First-principles data

According to DFT-PBEsol, ScCu2PS2 (space group I4/mmm) (ε_[100] = -3%, uniaxial) has a DOS within ~0.2 eV of EF of 0.704 states/eV per atom and a total energy per atom referenced to zero strain of 5.442 meV atom⁻¹.

At the DFT-PBEsol level, SnGe (space group P3m1) (ε_biax = +2.4% in the (0001) plane, all other strains zero) shows a DOS within ~0.2 eV of EF of 0.107 states/eV per atom, a total energy per atom referenced to zero strain of 11.17 meV atom⁻¹ and a mean in-plane stress σ∥ (positive = tensile) of 2.663 GPa.

According to revPBE, CaLaTa2O6 (space group Fm-3m) has a DOS within ~0.2 eV of EF of 0.340 states/eV per atom.

At the DFT-PBE level, BaMn2As2 (space group I4/mmm) (remark: not the ground state) shows a DOS within ~0.2 eV of EF of 0.718 states/eV per atom, a DOS spin polarization near EF of -18.27 % and a largest atomic spin magnetic moment of 2.067 μB. In experiments on BaMn2As2 (I4/mmm), the ordered moment is 3.9 μB (ThCr2Si2 type, for Mn).

According to PBE+D3, InAl2N2As (space group I-4m2) has a DOS within ~0.2 eV of EF of 0.166 states/eV per atom.

According to PW91, MgReSbBi (space group I4/mmm) (remark: doubtful) has a DOS within ~0.2 eV of EF of 0.801 states/eV per atom.

At the vdW-DF-cx level, NiPt (space group Pm-3m) shows a DOS within ~0.2 eV of EF of 1.623 states/eV per atom.

At the DFT-PBE level, HAuO2 (space group Pmn21) (remark: doubtful: the cell's symmetry or starting geometry may have kept it from a lower structure) shows a DOS within ~0.2 eV of EF of 0.407 states/eV per atom.

According to LDA (VWN), GaSbAs2 (space group R3m) has a DOS within ~0.2 eV of EF of 0.217 states/eV per atom and a mean magnitude of the group velocity on the Fermi surface of 6.917 10⁵ m/s.

According to DFT (LDA), Co3Ir (space group P-6m2) has a DOS within ~0.2 eV of EF of 1.364 states/eV per atom, a mean magnitude of the group velocity on the Fermi surface of 2.558 10⁵ m/s, a DOS spin polarization near EF of 5.23 % and a largest atomic spin magnetic moment of 1.583 μB.

At the DFT (LDA) level, ZrTiVN3 (space group P3m1) (+1.6% strain along [1-100], no Poisson relaxation) shows a DOS within ~0.2 eV of EF of 0.530 states/eV per atom.

According to optB86b-vdW, CoIr2Si6 (space group Immm) has a DOS within ~0.2 eV of EF of 0.354 states/eV per atom.

According to DFT-PBEsol, a sheet of ZrMoSe4 (+2% uniaxial strain in its plane, at right angles to a shortest lattice vector) has a DOS within ~0.2 eV of EF of 0.551 states/eV per atom, a total energy per atom referenced to zero strain of 2.503 meV atom⁻¹ and a 2D uniaxial stress σ (positive in tension) of 1.259 N/m.

At the DFT-r2SCAN level, Al2Sn (space group I4/mmm) (at the lattice parameters of Al2Pb) (remark: doubtful) shows a DOS within ~0.2 eV of EF of 0.440 states/eV per atom.

At the DFT-r2SCAN level, PbBiGaTe4 (space group I-4m2) (remark: doubtful) shows a DOS within ~0.2 eV of EF of 0.277 states/eV per atom.

At the DFT-PBE level, Li4Au2GaPb (space group R3m) (-3% biaxial strain in the (10-10) plane) shows a DOS within ~0.2 eV of EF of 0.286 states/eV per atom, a total energy per atom referenced to zero strain of 8.196 meV atom⁻¹ and a mean in-plane stress σ∥ (positive = tensile) of -2.396 GPa.

According to DFT-PBE, Hg2CuSn (space group Fm-3m) (on the lattice of Rh2CuSn) has a DOS within ~0.2 eV of EF of 0.423 states/eV per atom, a mean magnitude of the group velocity on the Fermi surface of 11.29 10⁵ m/s, a direction-averaged Drude plasma frequency of 10.06 eV and an orientation-averaged ρλ product of 6.162 10⁻¹⁶ Ω m².

According to DFT-r2SCAN, rutile iridium oxide (external pressure of 8 GPa) has a DOS within ~0.2 eV of EF of 0.452 states/eV per atom.

According to DFT (LDA), Co3NiSi4 (space group R3) (+1.2% uniaxial strain along [0001]) has a DOS within ~0.2 eV of EF of 0.385 states/eV per atom, a total energy per atom referenced to zero strain of 1.429 meV atom⁻¹ and a uniaxial tensile stress (negative in compression) of 3.779 GPa.

At the optB88-vdW level, gallium antimonide (GaSb) (space group I-4m2) (external pressure of 0.5 GPa) shows a DOS within ~0.2 eV of EF of 0.421 states/eV per atom and a mean magnitude of the group velocity on the Fermi surface of 11.23 10⁵ m/s.

According to DFT-r2SCAN, HfTaSiO6 (space group Imm2) (at the lattice parameters of HfTaTiO6) has a DOS within ~0.2 eV of EF of 0.097 states/eV per atom.

According to DFT-r2SCAN, silver indium selenide (AgInSe2) (space group R-3m) has a DOS within ~0.2 eV of EF of 0.207 states/eV per atom and a mean magnitude of the group velocity on the Fermi surface of 4.148 10⁵ m/s.

At the DFT (LDA) level, θ-Al2Cu (space group I4/mcm) (external pressure of 6 GPa) shows a DOS within ~0.2 eV of EF of 0.326 states/eV per atom.

At the PBEsol+U level, ScSr2VO6 (space group P4/mmm) shows a DOS within ~0.2 eV of EF of 0.105 states/eV per atom.